DFT results

When CdZn5Se3Te3 (P3m1, trigonal) is calculated with PET-OMAD-S+D3(BJ) (machine-learned potential), the G_Hill is 21.20 GPa, the E_Hill is 56.58 GPa, the stiffness matrix element C11 is 84.08 GPa, the stiffness matrix element C12 is 44.36 GPa, the stiffness matrix element C13 is 36.32 GPa and the stiffness matrix element C33 is 112.2 GPa.

When WAlB3 (Cm, monoclinic) is calculated with SevenNet-0 (machine-learned potential), the minimum optical phonon frequency ω_min at the Γ point (imaginary modes negative) is 178.1 cm⁻¹.

We ran CHGNet 0.3.0 (machine-learned potential) on NiGa2SnO6 (P-6m2, hexagonal) and found that its stiffness matrix element C11 is -412.4 GPa, its stiffness matrix element C12 is 821.4 GPa, its stiffness matrix element C13 is 105.2 GPa, its stiffness matrix element C33 is 160.7 GPa and its stiffness matrix element C44 is 24.73 GPa.

When TiMo3Ge8 (Pm, monoclinic) (-2% uniaxial strain parallel to [100]) is calculated with DFT (PBEsol), the average DOS within approximately ±0.4 eV of the Fermi level is 0.371 states/eV per atom, the strain energy per atom is 4.539 meV atom⁻¹ and the uniaxial stress (+ tensile, − compressive) is -4.694 GPa.

When Ir4Ni4Ge3Si5 (Pm, monoclinic) is calculated with DFT (PBEsol), the average DOS within approximately ±0.4 eV of the Fermi level is 0.335 states/eV per atom.

We ran DFT (PBEsol) on Hf2PtNiGe2 (P-4m2, tetragonal) (remark: doubtful: the gap is so narrow that the bands may be inverted) and found that its electron effective mass m* is 0.65 m0.

As measured, Al0.25Ga0.75N (alloy) has an optical gap of 4.2 eV (film, nanostructure, 10 K, approximate absorption edge, waveguide layer in GaN quantum dot heterostructure, photoluminescence excitation). We ran rev-vdW-DF2 on Ga3AlN4 (P3m1, trigonal) (-2.25% strain along [0001], no Poisson relaxation) and found that its theoretical E_gap is 2.29 eV.

When unstrained Bi8Te9 (R-3m) is measured, the volume is 34.02 Å³/atom (diffraction). We ran PBE+D4 on Bi8Te9 (R-3m) (+2.25% biaxial strain in the (0001) plane) and found that its V/N is 34.8 A^3/atom.

We ran DFT (PBEsol) on Nb3AsP2 (Cm, monoclinic) (under biaxial strain of +2% in the (010) plane, other dimensions fixed) (remark: doubtful: the average over energy may be far from the value at the Fermi level itself, and can even change the other way) and found that its average DOS within approximately ±0.4 eV of the Fermi level is 0.308 states/eV per atom.

When CsKAgBiBr6 (F-43m) (+1.5% biaxial strain in the (110) plane) is calculated with PET-MAD-S 1.6 (machine-learned potential), the V/N is 36.4 A^3/atom.

We ran DFT (PBE) on BaSr2Ru3O9 (P4/mmm) (-3% uniaxial strain along [100], other dimensions held) and found that its ⟨dNN⟩ is 2.122 Å, its shortest Ba–neighbor distance in the first coordination shell is 2.787 Å and its longest Ba–neighbour distance in the first coordination sphere is 2.886 Å.

When Tl3B2Ta2NbO12 (Amm2, orthorhombic) is calculated with DFT (PBEsol), the V/N is 13.4 A^3/atom.

We ran HSE06 hybrid DFT on a two-dimensional crystal of Zn3CdBr8 and found that its theoretical minimum direct energy gap is 4.773 eV.

When La2Ru3Fe3Si4 (P2/m, monoclinic) (-0.5% uniaxial strain parallel to [010]) is calculated with DFT (PBEsol), the longest La–neighbour distance in the first coordination sphere is 3.613 Å and the mean transverse normal strain is 0.189 %.

We ran DFT (PBE) on Fe3CoPtNi (P4mm) (remark: doubtful: it includes the strain energy of another functional's geometry) and found that its formation energy from the elements is -0.07 eV per atom.

We ran DFT (PBEsol) on H2Cd2SiO5 (Imm2, orthorhombic) (at the lattice parameters of H2Zn2SiO5) and found that its hole effective mass (harmonic mean over directions) is 2.133 m0.